Q: What does DFT-PBE give for NaLaTi2O6 in Fm-3m (at 12 GPa)?
A: The bulk modulus B0 is 232 GPa.

Q: What does DFT-PBE give for Mn2CoPdNi12 in I4/mmm?
A: The theoretical electronic band gap is 0.0 eV.

Q: What does DFT-PBE give for TiCo2Al3 in P-3m1?
A: The enthalpy of formation is -0.2 eV/atom.

Q: What does DFT-PBE give for rutile tungsten dioxide in P4_2/mnm?
A: The average DOS within approximately ±0.2 eV of the Fermi level is 0.299 states/eV per atom.

Task: estimate the DFT-PBE result for Li6BSi2 in P-62m.
Answer: enthalpy of formation 0.0 eV/atom

Task: estimate the DFT-PBE result for zinc silicon nitride in P3m1.
Answer: theoretical electronic band gap 0.6 eV

Task: estimate the DFT-PBEsol result for RbAlSiO4 in P63.
Answer: conduction-band effective mass 0.46 m_0

Task: estimate the PET-MAD-S 1.6 (machine-learned potential) result for CuAlAs2P2 in C2 (-1.5% biaxial strain in the (001) plane).
Answer: cell volume per atom 19 Å³/atom

Q: What does DFT-PBEsol give for 3C-SiC in F-43m?
A: The elastic stiffness constant C44 is 243.8 GPa, the Hill-averaged Poisson ratio is 0.170, the Vickers hardness HV from an empirical formula is 28.25 GPa, the longitudinal sound speed in the polycrystalline material is 12.10 km s⁻¹, the aggregate shear-wave velocity VS is 7.629 km s⁻¹ and the Debye temperature derived from elastic moduli is 1147 K.
In experiments on SiC (F-43m), the C44 is 236 GPa, the Poisson's ratio is 0.16 (beta, ceramic, sintered, about 93% dense), the Vickers hardness is 2500 kgf/mm² (β, pressureless-sintered dense commercial ceramic), the longitudinal speed of sound is 11.2 km/s (cubic) and the Debye temperature is 1200 K (3C). In experiments on SiC (phase not stated), the transverse speed of sound is 7640 m/s, or 7.64 km/s (ceramic, density 3.1 g/cm3, acoustic microscopy pulse echo).

Task: estimate the DFT (LDA) result for Ag3In3SnSb in Pm (-2.4% biaxial strain in the (010) plane).
Answer: cell volume per atom 22 Å³/atom

Task: estimate the DFT-PBEsol result for Mo3Ru3Al5 in Cm (ε_biax = +1.2% in the (001) plane).
Answer: average DOS within approximately ±0.4 eV of the Fermi level 0.743 states/eV per atom, strain-induced change in total energy 2.743 meV/atom and mean in-plane stress (negative in compression) 2.463 GPa

Task: estimate the DFT-PBE result for germanium dioxide in I-4m2.
Answer: conduction-band effective mass 0.54 m_0